Q: What does AM05 give for B2 RuTa (#221) (remark: doubtful: the cell is unstable against strain in DFT)?
A: The elastic constant C11 is 156.8 GPa, the elastic constant C12 is 330.4 GPa and the elastic constant C44 is 92.33 GPa.

Task: estimate the HSE result for Pb4Te3Se (#221) (on the lattice of Ba4Te3Se).
Answer: calculated smallest direct gap 0.748 eV

Q: What does GGA-PBE give for the Fe-Co-Pd compound Fe5Co4Pd (#123) (+1% biaxial strain in the (001) plane)?
A: The lattice constant a is 2.825 Å, the lattice constant c is 15.08 Å, the density is 8.569 g/cm³, the mean distance to the nearest neighbour is 2.480 Å, the shortest distance from Pd to its first shell of neighbours is 2.688 Å and the longest distance from Pd to its first shell of neighbours is 2.825 Å.

Task: estimate the r²SCAN result for Pb3ZrTi2O9 (Pmm2).
Answer: formation energy -2.59 eV per atom

Task: estimate the HSE result for GdOBr (#129) (-3% biaxial strain in the (001) plane).
Answer: calculated band gap 5.62 eV

Task: estimate the GGA-PBEsol result for cesium hafnium zirconium iodide (Cs4HfZrI12) (#166) (-2% biaxial strain in the (10-10) plane).
Answer: energy relative to the unstrained cell 2.594 meV/atom and mean in-plane stress, positive in tension -0.509 GPa

Task: estimate the PET-OMat-S (machine-learned potential) result for tantalum niobium phosphide (TaNbP2) (#5).
Answer: shear modulus (Hill average) 111.7 GPa, Young's modulus (Hill average) 282.0 GPa, Poisson's ratio (Hill average) 0.262, longitudinal speed of sound in a polycrystal 6.312 km/s, transverse speed of sound in a polycrystal 3.585 km/s and elastic Debye temperature 470.6 K

In the lab, PbSnO3 (Fd-3m) shows a volume of 15.39 Å³/atom (diffraction).
Q: What does PW91 give for cubic perovskite PbSnO3 (#221)?
A: The volume is 13.9 Å³ per atom.

Q: What does LDA give for SiSn (#225)?
A: The energy relative to the Pmma structure is -60.82 meV/atom.

Q: What does GGA-PBEsol give for Nb4AsP3 (#25) (+2% biaxial strain in the (001) plane, other dimensions held)?
A: The density of states within about 0.2 eV of the Fermi level is 0.151 states/eV per atom, the energy relative to the unstrained cell is 18.09 meV/atom and the mean in-plane stress, positive in tension is 9.043 GPa.

As measured, Si3N4 (P63/m) has a volume of 10.39 Å³/atom (200 K, diffraction).
Q: What does PET-MAD-S 1.6 (machine-learned potential) give for γ-Si3N4 (#227)?
A: The volume is 8.2 Å³ per atom.

Task: estimate the PBE+D3(BJ) result for Re4S3Se3Te2 (Pm).
Answer: density of states within about 0.4 eV of the Fermi level 0.300 states/eV per atom

Q: What does PBE+D3(BJ) give for magnesium cadmium zinc oxide (MgCdZnO3) (#156) (+1% biaxial strain in the (0001) plane)?
A: The calculated smallest direct gap is 0.148 eV.

Q: What does SevenNet-0 (machine-learned potential) give for nickel palladium silicide (NiPdSi2) (#11)?
A: The shear modulus (Hill average) is 35.81 GPa and the Young's modulus (Hill average) is 99.80 GPa.

As measured, unstrained Se (P3221) has a smallest direct gap of 1.95 eV (at an unstated temperature).
Q: What does HSE give for Se (P3121) (+0.75% biaxial strain in the (0001) plane)?
A: The calculated smallest direct gap is 1.255 eV.

Task: estimate the PW91 result for a 2D form of indium selenide (InSe) (-0.75% biaxial strain in its plane).
Answer: electron affinity 4.22 eV

Q: What does r²SCAN give for hcp Fe?
A: The density of states within about 0.2 eV of the Fermi level is 1.090 states/eV per atom and the mean Fermi velocity is 4.028 10⁵ m/s.

Task: estimate the SCAN result for bismuth iron aluminum oxide (BiFe2AlO6) (#146) (-0.8% biaxial strain in the (0001) plane).
Answer: net magnetic moment 0.00 μB per atom

Task: estimate the GFN1-xTB (tight binding) result for GeSi4C5 (#160) (on the lattice of SnSi4C5).
Answer: hole mass (harmonic mean over directions) 0.918 m_e

Task: estimate the PW91 result for ZnBeSeTe (P3m1).
Answer: mean electron effective mass 0.14 electron masses

Q: What does LDA give for vanadium selenide (VSe2) (#164) (remark: not the ground state)?
A: The volume is 18.1 Å³ per atom.

Task: estimate the GGA-PBEsol result for ZnSiO3 (#12) (-2.25% uniaxial strain along [010]).
Answer: mean electron effective mass 0.34 electron masses

Q: What does GGA-PBE give for nickel palladium germanide (NiPd3Ge4) (#6) (+1.2% biaxial strain in the (001) plane)?
A: The density of states within about 0.2 eV of the Fermi level is 0.275 states/eV per atom, the energy relative to the unstrained cell is 2.190 meV/atom and the mean in-plane stress, positive in tension is 1.831 GPa.

In the lab, GeS0.25Se0.75 (alloy, Pnma) shows a band gap of 1.27 eV (nanostructure, diffuse reflectance).
Task: estimate the HSE06@PBE result for Ge4SSe3 (#6).
Answer: calculated band gap 1.57 eV